First-principles data

Fe2Al5Ge5 (space group Cmcm)
functional: PBE
lattice constant a: 5.474 Å
lattice constant b: 12.43 Å
lattice constant c: 11.33 Å

rhombohedral Zr2Ta3N5 (space group R-3m), at 20 GPa
functional: PBEsol
density of states within about 0.2 eV of the Fermi level: 0.366 states/eV per atom

Si5C4Ge (space group I-4)
functional: PBE
remark: without LO-TO splitting
highest zone-center phonon: 751 cm-1

rhombohedral rhodium(III) fluoride (space group R-3c)
functional: HSE06@PBE
theoretical smallest direct gap: 2.676 eV

LaTiO3 (space group R-3c)
functional: SevenNet-l3i5 (machine-learned potential)
volume: 12.5 Å³/atom
experimental value: LaTiO3 (Pm-3m): volume = 12.05 Å³/atom (diffraction)

trigonal VMoCl6 (space group P-31m), -2% biaxial strain in the (10-10) plane
functional: rVV10
lattice constant c: 5.724 Å
density: 3.260 g/cm³
mean distance to the nearest neighbour: 2.400 Å
shortest distance from V to its first shell of neighbours: 2.391 Å
longest distance from V to its first shell of neighbours: 2.399 Å
strain normal to the (10-10) plane: 1.130 %

orthorhombic MgZnSn2H6 (space group Amm2)
functional: PW91
theoretical band gap: 0.00 eV

hexagonal carborundum (space group P63/mmc), at 4 GPa
functional: rev-vdW-DF2
lattice constant a: 3.082 Å
lattice constant c: 6.433 Å
density: 2.517 g/cm³
mean distance to the nearest neighbour: 1.779 Å
shortest distance from Si to its first shell of neighbours: 1.779 Å
longest distance from Si to its first shell of neighbours: 1.779 Å
experimental value: SiC (α (6H), P63mc) at ambient pressure: density = 3.2 g/cm³

Sn2Ge5Si (space group R3m)
functional: PW91
remark: doubtful
density of states within about 0.2 eV of the Fermi level: 0.060 states/eV per atom

orthorhombic W4GeSi7 (space group Amm2), at 4 GPa
functional: PBEsol
density of states within about 0.4 eV of the Fermi level: 0.133 states/eV per atom

monoclinic HfGeSi2O8 (space group Pm), -1.5% biaxial strain in the (010) plane
functional: PBEsol
lattice constant a: 4.319 Å
lattice constant b: 2.900 Å
lattice constant c: 8.791 Å
density: 6.564 g/cm³
mean distance to the nearest neighbour: 1.819 Å
shortest distance from Hf to its first shell of neighbours: 2.001 Å

rhombohedral Pd2Fe3 (space group R-3m)
functional: EAM (force field)
bulk modulus: 155 GPa